According to HSE06@PBE, trigonal Al2SeS in P3m1 (P3m1 order with 0% unlike pairs) has a calculated VBM–CBM gap of 2.07 eV. According to HSE06@PBE, monoclinic NbTaYLaO8 in P2 (-0.75% biaxial strain in the (001) plane) has a calculated VBM–CBM gap of 5.51 eV. At the GGA-PBE level, orthorhombic Ba2In2O5 (barium indate) in Pmm2 shows a calculated VBM–CBM gap of 0.53 eV. In experiments on Ba2In2O5 (Ima2), the optical gap is 2.94 eV (at an unstated temperature, by diffuse reflectance spectroscopy, on a polycrystal). At the HSE06@PBE level, a two-dimensional crystal of BiSnSbTe4 shows a calculated VBM–CBM gap of 0.93 eV. According to HSEsol, Ti2NF2Cl in Pmmm has a calculated VBM–CBM gap of 0.00 eV. At the HSE06 hybrid DFT level, arsenopyrite-type OsAsS shows a calculated VBM–CBM gap of 1.94 eV. Experiment gives it a band gap of 1.3 eV (powder, 300 K, optical). At the HSE06+D3(BJ)-ATM level, orthorhombic SnTiSr2O6 in Pmm2 shows a calculated VBM–CBM gap of 3.88 eV. At the HSE06@PBE level, rhombohedral AlGa3Zn2O8 in R-3m (-0.75% biaxial strain in the (0001) plane) shows a calculated VBM–CBM gap of 4.69 eV. At the PBE+D3(BJ) level, orthorhombic MoW3Se8 in Pmm2 (+0.75% biaxial strain in the (010) plane) shows a calculated VBM–CBM gap of 0.78 eV. At the GGA-PBEsol level, monoclinic ZnCd2MgO4 in Pm (+1.2% biaxial strain in the (001) plane) shows a calculated VBM–CBM gap of 0.49 eV. According to PBE0, BiScO3 in P3m1 has a calculated VBM–CBM gap of 3.01 eV. According to AM05, BiTe in Fm-3m has a calculated VBM–CBM gap of 0.00 eV.